Computed values

crystal & symmetry & case & functional & remark & result & observed \\
\hline
In3Ni2 & P-3m1 & +2% biaxial strain in the (0001) plane, other dimensions held & PBE & - & mean NN distance 2.664 Å; distance from nickel to the closest atom in its first coordination shell 2.651 Å; longest Ni bond length in the first coordination shell 3.008 Å & - \\
VAuO2 & R-3m & no spin & PBE+D3(BJ) & - & a-axis lattice constant 2.781 Å; unit-cell parameter c 23.41 Å; ρ_calc 8.890 g/cm^3; mean NN distance 2.142 Å & - \\
SnHgPt6 & R-3m & - & SevenNet-l3i5 (machine-learned potential) & without LO-TO splitting & ω_max(Γ) 174 cm⁻¹ & - \\
V2HfC2Si & P3m1 & -3.6% biaxial strain in the (0001) plane & PET-OMat-S (machine-learned potential) & - & E_strained − E_unstrained 29.43 meV atom⁻¹; ⟨σ∥⟩ (tension positive) -11.30 GPa & - \\
rutile nickel fluoride & - & - & LDA & doubtful & volume 10.0 Å³ per atom & volume = 11.11 Å³/atom (diffraction) \\
Sr2ZrSnO6 & I4/m & +1.5% biaxial strain in the (001) plane, other dimensions held & HSE06@PBE & - & calculated minimum direct band gap 5.774 eV & - \\
ZnCdSe2 & P63mc & -1.5% biaxial strain in the (0001) plane & PBEsol & - & electron effective mass m* 0.07 m_0 & - \\
ZrAl2ZnN4 & Pm & at 6 GPa & PBEsol & - & volume 11.6 Å³ per atom & - \\
Zr2Hf4SiGeO16 & P-4m2 & - & r2SCAN & - & ρ_calc 7.128 g/cm^3; mean NN distance 1.862 Å; a-axis lattice constant 6.705 Å; unit-cell parameter c 6.494 Å; mean distance between the zirconium site and the 4 closest atoms 1.934 Å & - \\
LuAgS2 & I41/amd & -1.6% biaxial strain in the (100) plane & PBEsol & - & frequency of the lowest Γ-point optical mode (negative values denote imaginary frequencies) -43.10 cm⁻¹ & - \\
Nb3Hf2CN4 & Immm & - & PET-OMAD-S (machine-learned potential) & - & volume 11.0 Å³ per atom & - \\
tin antimonide & Fm-3m & on the lattice of SnAs & WC & - & density of states N(E) averaged over approximately EF ± 0.2 eV 0.326 states/eV per atom; mean Fermi speed 16.03 10⁵ m/s & - \\